Simulation summary

Task: estimate the PET-MAD-S 1.6 (machine-learned potential) result for rock-salt LiBr.
Answer: mean atomic volume 20.5 Å^3/atom
When LiBr (Fm-3m) is measured, the volume is 20.81 Å³/atom (diffraction).

Task: estimate the rev-vdW-DF2 result for SnGeTe₂ [No. 31].
Answer: ρ 6.180 g/cm^3, nearest-neighbor distance averaged over all atoms 2.886 Å, unit-cell parameter a 4.317 Å, cell parameter along the b axis 11.96 Å, lattice parameter c 4.648 Å and Te-site bond length averaged over the 3 nearest neighbours 2.915 Å

Q: What does DFT-PBE give for MgCd₂Se₃ [No. 156] (remark: without LO-TO splitting)?
A: The ω_max(Γ) is 278 cm-1.

Task: estimate the GW (G0W0@PBE) result for Sr₂ZrTiO₆ [No. 87].
Answer: calculated lowest direct band-gap energy E_dir 4.240 eV

Q: What does PBE+U give for MnSn2O5 [Cmcm]?
A: The calculated gap between occupied and unoccupied bands at the sampled k-points (may overestimate the band gap, reported as 0 below 0.1 eV) is 0.32 eV.

Q: What does MACE-MPA-0 (machine-learned potential) give for PtRu₅ [No. 164]?
A: The compression modulus is 305 GPa.

Task: estimate the DFT-PBEsol result for Mn₂PdCdSb₂ [No. 6] (remark: doubtful: the cells may differ in a second way, such as a distortion that only some of them made, so their differences needn't come from the stated change).
Answer: Pd-site bond length averaged over the 8 nearest neighbours 2.735 Å

Q: What does GLLB-SC give for CaCd₂P₂ [No. 164] (+1% biaxial strain in the (0001) plane)?
A: The reciprocal of the direction-averaged inverse hole effective mass is 0.301 mₑ.

Q: What does DFT-PBE give for ScGaZnO4 [R3m] (on the lattice of InGaZnO4)?
A: The calculated lowest direct band-gap energy E_dir is 2.109 eV.

Q: What does DFT-r2SCAN give for SnGeO₄ [No. 119] (remark: without LO-TO splitting)?
A: The ω_max(Γ) is 817 cm-1.

Q: What does rVV10 give for TiPtSe4 [P2/m]?
A: The lowest optical-branch frequency at the BZ center (negative for an imaginary mode) is -153.1 cm-1.

Task: estimate the DFT-PBE result for rutile TiO₂.
Answer: compression modulus 208 GPa
In experiments on it, the bulk modulus is 213.6 GPa (rutile, single crystal, 298 K, isothermal, ultrasonic).

Q: What does DFT-PBEsol give for CsCl-type AuZn?
A: The mean atomic volume is 15.3 Å^3/atom.
As measured, it has a volume of 15.48 Å³/atom (diffraction).

Q: What does rigid-ion Morse (force field) give for Ba₂SrTi₃O₉ [No. 65] (-1.5% biaxial strain in the (001) plane)?
A: The strain-induced change in total energy is 4.111 meV atom⁻¹ and the ⟨σ∥⟩ (tension positive) is -3.564 GPa.

Q: What does DFT (LDA) give for bcc Fe [Im-3m]?
A: The compression modulus is 258 GPa.
Experimentally, it has a bulk modulus of 160 GPa (approximate value).

Q: What does DFT-PBEsol give for rock-salt BaS [No. 225] (-1% uniaxial strain along [110])?
A: The strain-induced change in total energy is 0.662 meV atom⁻¹ and the σ_uniaxial (tensile > 0) is -0.564 GPa.

Task: estimate the DFT-PBE result for Cd₂SSe [No. 12] (+1.5% biaxial strain in the (100) plane).
Answer: unit-cell parameter a 13.07 Å, cell parameter along the b axis 4.026 Å, lattice parameter c 7.034 Å, ρ 6.142 g/cm^3, nearest-neighbor distance averaged over all atoms 2.682 Å and smallest first-neighbour distance of cadmium 2.671 Å

Task: estimate the DFT (LDA) result for rock-salt ScAs [Fm-3m] (+2% biaxial strain in the (001) plane) (remark: without LO-TO splitting).
Answer: ω_max(Γ) 266 cm-1

Q: What does GFN1-xTB (tight binding) give for Y₃Si₆N₁₁ [No. 100] (-2.25% biaxial strain in the (110) plane) (remark: doubtful)?
A: The reciprocal of the direction-averaged inverse hole effective mass is 4.124 mₑ.

Task: estimate the r2SCAN+D3(BJ) result for SbSBr [Pnma].
Answer: electron effective mass 0.40 mₑ

Task: estimate the DFT-PBE result for TlSbTe₂ [No. 123].
Answer: density of states within about 0.2 eV of the Fermi energy 0.572 states/eV per atom and mean Fermi speed 7.586 10⁵ m/s

Q: What does DFT (LDA) give for GaNbTe₄ [No. 10]?
A: The density of states within about 0.2 eV of the Fermi energy is 0.554 states/eV per atom.

Task: estimate the LDA (VWN) result for LaIrGe₃ [No. 107].
Answer: density of states within about 0.2 eV of the Fermi energy 0.318 states/eV per atom

Q: What does PET-MAD-S 1.6+D3(BJ) (machine-learned potential) give for Sn₃S₄Se₂ [No. 156]?
A: The G_VRH is 21.59 GPa, the modulus of elasticity (Hill average) is 54.72 GPa, the energy relative to the P3̄m1 ordering with 17% unlike pairs is 3.022 meV atom⁻¹ and the Poisson's ratio (Hill) is 0.267.

Task: estimate the rVV10 result for TaNbS₄ [No. 187] (+2.4% biaxial strain in the (0001) plane).
Answer: density of states within about 0.2 eV of the Fermi energy 0.943 states/eV per atom, strain-induced change in total energy 16.12 meV atom⁻¹ and ⟨σ∥⟩ (tension positive) 5.128 GPa

Task: estimate the RPBE result for GeSi₃O₈ [No. 5] (-0.5% uniaxial strain along [010]).
Answer: reciprocal of the direction-averaged inverse hole effective mass 2.439 mₑ, strain-induced change in total energy 0.159 meV atom⁻¹ and σ_uniaxial (tensile > 0) -0.244 GPa

Q: What does SevenNet-l3i5 (machine-learned potential) give for TiMo₂C₃ [No. 187]?
A: The compression modulus is 331 GPa.

Q: What does HSE06@PBE give for MgZnCl₄ [No. 12] (-0.8% biaxial strain in the (100) plane)?
A: The calculated lowest direct band-gap energy E_dir is 6.035 eV.

Task: estimate the PET-OMat-S (machine-learned potential) result for HfTi₂VN₄ [No. 10].
Answer: G_VRH 146.2 GPa, modulus of elasticity (Hill average) 369.2 GPa, Poisson's ratio (Hill) 0.263, longitudinal acoustic velocity (polycrystalline average) 7.582 km/s, vt (polycrystal) 4.301 km/s and θD from elastic constants 660.6 K

Q: What does DFT-PBE give for PdPtNi₂ [No. 25] (on the lattice of FePtNi2)?
A: The density of states within about 0.2 eV of the Fermi energy is 1.671 states/eV per atom, the mean Fermi speed is 1.994 10⁵ m/s, the electron spin polarization in an energy window around EF is -73.96 % and the largest atomic spin magnetic moment is 0.798 μ_B.

Task: estimate the DFT (LDA) result for Ba₂ScGaO₄F₂ [No. 139] (-1% biaxial strain in the (110) plane).
Answer: unit-cell parameter a 5.631 Å, lattice parameter c 8.136 Å, ρ 6.327 g/cm^3, nearest-neighbor distance averaged over all atoms 2.139 Å and lattice strain perpendicular to the (110) planes 0.793 %

Task: estimate the DFT-PBEsol result for W6Ag [Fmmm] (+1.6% biaxial strain in the (100) plane, other dimensions held).
Answer: nearest-neighbor distance averaged over all atoms 2.733 Å, smallest first-neighbour distance of silver 2.751 Å and first-shell Ag bond distance (max.) 3.326 Å